{"compound": "B20 PtAl", "space_group": "P2₁3, cubic", "method": "PET-OMat-S (machine-learned potential)", "E_form [eV/atom]": -1.1, "expt.": "formation enthalpy = -47.95 kcal/mol (298 K)"}
{"compound": "LaIrCoSi2", "space_group": "I-4m2", "system": "Zn substituting for Co, 1 in 5", "method": "MS-PBEl", "average DOS within approximately ±0.4 eV of the Fermi level [states/eV per atom]": 0.493}
{"compound": "NiAl3", "space_group": "Pnma", "system": "(001) surface, 7.2 Å film", "method": "r²SCAN", "surface formation energy [J/m²]": 1.3}
{"compound": "Ca2Mg3Au2Ga", "space_group": "Cm", "system": "neutral Au vacancy (next to 3 Ca, 1 Ga and 5 Mg), 48-atom cell, from the pure elements", "method": "GGA-PBEsol", "defect formation enthalpy ΔH_f [eV]": 2.1}
{"compound": "Mo₂Ru₃Ni", "space_group": "P6̄m2, hexagonal", "method": "GGA-PBEsol", "average DOS within approximately ±0.4 eV of the Fermi level [states/eV per atom]": 1.164, "spin polarization P close to the Fermi level [%]": -2.66, "largest single-site spin moment (m_max) [μ_B]": 0.133}
{"compound": "Ta₅Ti₂C₇", "space_group": "R3̄m, rhombohedral", "system": "silicon dopant on a carbon site (site 1 of 4), 14.3% Si-doped", "method": "HSE", "average DOS within approximately ±0.4 eV of the Fermi level [states/eV per atom]": 0.284}
{"compound": "Pt2Cu5Ge", "space_group": "Pbam", "system": "(100) surface, 13.1 Å film", "method": "r²SCAN", "calculated E_gap [eV]": 0.0}
{"compound": "Rh₇Sn", "space_group": "Fm3̄m, cubic", "system": "lead dopant on a tin site, substitution level 1/4", "method": "SevenNet-l3i5 (machine-learned potential)", "substitution energy [eV]": 1.6}
{"compound": "K2TlGaF6", "space_group": "R-3", "system": "O substituting for F, 1 in 18", "method": "r²SCAN+D3(BJ)", "calculated largest spacing between adjacent energy levels near the Fermi level [eV]": 3.174, "calculated E_gap (HOMO-LUMO) [eV]": 1.107}
{"compound": "FeCo2Ga4", "space_group": "I4/mmm", "method": "r²SCAN", "remark": "doubtful: two programs disagree under PBEsol", "average DOS within approximately ±0.4 eV of the Fermi level [states/eV per atom]": 0.352}
{"compound": "K₄ZnBi₂", "space_group": "C222₁, orthorhombic", "system": "arsenic dopant on a bismuth site, substitution level 1/8", "method": "GGA-PBEsol", "substitution energy [eV]": -0.2}
{"compound": "Ga₅Al₃N₈", "space_group": "R3m, rhombohedral", "system": "europium dopant on an aluminum site (site 2 of 3), 16.7% Eu-doped", "method": "GGA-PBEsol", "lattice parameter a [angstrom]": 3.173, "cell parameter along the c axis [angstrom]": 63.06, "⟨d⟩ from the doped site to its 4 NNs [angstrom]": 2.224, "relative variation of the volume per atom [%]": 3.713}
{"compound": "Y3Ge2", "space_group": "P4/mbm", "system": "(100) surface, 7.5 Å film", "method": "r²SCAN+D3(BJ)", "work function φ [eV]": 3.0}
{"compound": "Cu2HgSnTe4", "space_group": "I-42m", "system": "W substituting for Sn, 1 in 4", "method": "r²SCAN", "remark": "doubtful: the moment doesn't fit the electron count, so bands are partly filled on this k-mesh", "calculated E_gap (HOMO-LUMO) [eV]": 0.000}
{"compound": "BaCrS2", "space_group": "P4/nmm", "system": "(100) surface, 4.5 Å film", "method": "GGA-PBEsol", "magnetization M [μ_B/atom]": 1.0}
{"compound": "Y₈Pt₃PSe₄", "space_group": "R3̄m, rhombohedral", "system": "neutral phosphorus-on-platinum antisite, 32-site supercell, all Δμ = 0 relative to the elemental phases", "method": "optPBE-vdW", "remark": "doubtful: it includes the strain energy of another functional's geometry", "defect formation enthalpy ΔH_f [eV]": -1.4}
{"compound": "PdZn₅", "space_group": "P6̄2m, hexagonal", "system": "neutral zinc vacancy defect (next to 3 Pd and 9 Zn), 36-atom simulation cell", "method": "GGA-PBEsol", "average DOS within approximately ±0.4 eV of the Fermi level [states/eV per atom]": 0.279}
{"compound": "CaRhSi", "space_group": "P4/nmm, tetragonal", "system": "(101) facet, 14.0 Å thick", "method": "LDA", "work function φ [eV]": 4.4}
{"compound": "β-MgMoO₄", "system": "silver dopant on a magnesium site (site 1 of 2), substitution level 1/4", "method": "r²SCANh", "calculated largest spacing between adjacent energy levels near the Fermi level [eV]": 2.525, "calculated E_gap (HOMO-LUMO) [eV]": 1.364, "M_tot per cell [μ_B]": 1, "largest single-site spin moment (m_max) [μ_B]": 0.534, "expt.": "MgMoO4 (C2/m): optical gap = 4.97 eV (the energy at which the edge's Urbach tails converge, from 100 to 500 K, by optical absorption, on a single crystal)"}
{"compound": "Hf₃Ta₄C₇", "space_group": "C2/m, monoclinic", "system": "neutral tantalum-on-hafnium antisite (site 2 of 2), 42-site supercell, all Δμ = 0 relative to the elemental phases", "method": "r²SCAN", "defect formation enthalpy ΔH_f [eV]": 0.5}
{"compound": "NiAs-type PtSn", "space_group": "P6₃/mmc, hexagonal", "system": "gold dopant on a tin site, substitution level 1/16", "method": "HSE", "remark": "doubtful: it includes the strain energy of another functional's geometry", "substitution energy [eV]": 1.4}
{"compound": "Sm2MnNiO6", "space_group": "P21/c", "method": "r²SCAN", "largest single-site spin moment (m_max) [μ_B]": 4.881}
{"compound": "Ba₂Zn₂Al", "space_group": "C2/m, monoclinic", "system": "silver dopant on a zinc site (9-fold site), substitution level 1/12", "method": "HSE", "remark": "doubtful: it relaxed to a cell whose proportions differ from the given one's by over 8%", "average DOS within approximately ±0.4 eV of the Fermi level [states/eV per atom]": 0.684}
{"compound": "FeMn₂S₄", "space_group": "Cm, monoclinic", "method": "GGA-PBEsol", "remark": "doubtful: the average over energy may be far from the value at the Fermi level itself, and can even change the other way", "average DOS within approximately ±0.4 eV of the Fermi level [states/eV per atom]": 0.709}
{"compound": "AgIn₅S₄Se₄", "space_group": "P4̄2m, tetragonal", "system": "zinc dopant on an indium site (next to 2 S and 2 Se), substitution level 1/10", "method": "AM05", "remark": "doubtful: it includes the strain energy of another functional's geometry", "substitution energy [eV]": 0.5}
{"compound": "TaOI₂", "space_group": "C2/m, monoclinic", "system": "2D form, N = 2 layers", "method": "rVV10", "cleavage energy E_cl [J/m²]": 0.3}
{"compound": "MgLa2Si2", "space_group": "P4/mbm", "system": "Ce substituting for La, 1 in 12", "method": "HSE12", "average DOS within approximately ±0.4 eV of the Fermi level [states/eV per atom]": 0.255, "spin polarization P close to the Fermi level [%]": 0.52, "M_tot per cell [μ_B]": 1.042, "largest single-site spin moment (m_max) [μ_B]": 0.998}
{"compound": "ZnSnWO₆", "space_group": "P3̄1c, trigonal", "method": "SevenNet-0 (machine-learned potential)", "compression modulus [GPa]": 164}
{"compound": "MnFe₃", "space_group": "P4/mmm, tetragonal", "method": "LDA", "average DOS within approximately ±0.2 eV of the Fermi level [states/eV per atom]": 1.176, "mean Fermi speed [10⁵ m/s]": 2.318, "spin polarization P close to the Fermi level [%]": 40.11, "largest single-site spin moment (m_max) [μ_B]": 2.206}
{"compound": "CrPdAs", "space_group": "Pnma, orthorhombic", "system": "(001) facet, 15.1 Å thick", "method": "GGA-PBEsol", "mean nearest-neighbor separation [angstrom]": 2.459, "z_max − z_min of the slab's atomic positions [angstrom]": 13.37, "minimum atomic pair distance r_min [angstrom]": 2.404}
{"compound": "Ti₂Se", "space_group": "C2/m, monoclinic", "system": "(100) facet, 20.6 Å thick", "method": "GGA-PBEsol", "work function φ [eV]": 4.1}
{"compound": "La₃CoBi", "space_group": "I4/mcm, tetragonal", "method": "TM", "average DOS within approximately ±0.4 eV of the Fermi level [states/eV per atom]": 0.719}